DFT results

A neutral N vacancy in YSc₂N₃ (#12) was studied in r2SCAN, where its net moment change per monovacancy (ΔM_vac) equals 0.00 μ_B.

Within r2SCANh, Ag₇CuCd₄Si₄S₁₆ (#82) is found to have a formation energy from the elements of -0.60 eV atom⁻¹.

Sr₂MnSn₂O₈ (#12) was studied in r2SCAN+U, where its site magnetic moment (max.) equals 2.68 μ_B, its magnetization equals 0.00 T and its lowest energy among non-FM spin configurations, referenced to FM equals -5 meV per magnetic atom.

Within r2SCAN, Zr₃₅Ti₃₆OsAl₃₆ (#166) (without spin polarization) is found to have a formation energy from the elements of -0.36 eV atom⁻¹.

Within r2SCAN, the (20-1) surface of Cu4ScAl3(SO4)8 (C2/m) (remark: may be polar) is found to have a surface formation energy of 0.74 J m⁻².

Y₂ZnS₄ (#62) was studied in an estimate of Ce³⁺'s light (r2SCAN+U ΔSCF and a learned potential's force constants, scaled to measurement), where its estimated Ce³⁺ 5d–4f photoluminescence (PL) energy equals 2.29 eV.

In₃₁SbTe₃₂S₁₆ (#8) was studied in HSEsol, where its formation energy from the elements equals -0.44 eV atom⁻¹.

Within r2SCAN, the (021) surface of CaAu2Si (Cmcm) is found to have a surface formation energy of 0.86 J m⁻².

NbP (#109) was studied in PBEsol, where its theoretical band gap equals 0.00 eV. In experiments on it, the band gap is 0 eV (non-centrosymmetric tetragonal, metallic, no gap).

the Er₂Al(210) surface (#62) was studied in r2SCAN, where its surface formation energy equals 1.20 J m⁻².

the HfNi₄Pd(100) surface (#216) was studied in r2SCAN, where its vacuum work function equals 4.76 eV.

Cd2ZnS3 (Cc) was studied in HSE06 with spin-orbit coupling where it matters, at 300 K, where its hole density-of-states effective mass (HSE06) equals 1.34 m0.

Within r2SCAN+rVV10, the (13-3) surface of InAl2Sb3 (Cc) is found to have a surface formation energy of 0.69 J m⁻².

Within r2SCAN+rVV10, the Tm₂S₃(013) surface (#62) is found to have a surface formation energy of 0.89 J m⁻².

Within r2SCAN+U, BaY2CoO5 (Pnma) is found to have an O vacancy formation energy E_vac at the surface of 3.58 eV.

Within RPBE, Pt₅S₄ (#14) (remark: +2.37 eV on another face) is found to have a RPBE adsorption energy of O relative to that of CO of 2.59 eV.

Within r2SCAN, a neutral Tl vacancy in Ho3Tl5 (Cmcm) (remark: 4f moments left out) is found to have a net moment change per monovacancy (ΔM_vac) of 0.00 μ_B.

BaGa4Se7 (Pc) was studied in r2SCAN, where its density equals 4.98 g cm⁻³, its energy relative to competing phases equals 6 meV atom⁻¹ and its atomization energy per atom equals 3.63 eV atom⁻¹.

Hf₆C₅ (#12) was studied in r2SCAN, where its formation energy from the elements equals -1.05 eV atom⁻¹.

OsSbTe (#14) was studied in HSE06, where its theoretical direct gap Eg^dir equals 1.79 eV and its theoretical electronic band gap Eg with SOC included equals 1.40 eV.

Sc₂Zr₃N₄ (#164) was studied in PBEsol (remark: the magnetic order is undecided), where its magnetic moment per atom equals 0.04 μ_B/atom.

Tb₂GaSe (#63) was studied in r2SCAN (remark: 4f moments left out), where its magnetic moment per atom equals 0.00 μ_B/atom.

Cd3BeS4 (I-42m) was studied in HSE06+D3, where its average volume per atom equals 21.2 Å³ per atom.

CrFe3 (Pm-3m) was studied in r2SCAN, where its site magnetic moment (max.) equals 3.02 μ_B, its magnetization equals 0.94 T and its unsigned degree of spin polarisation at EF equals 91 %.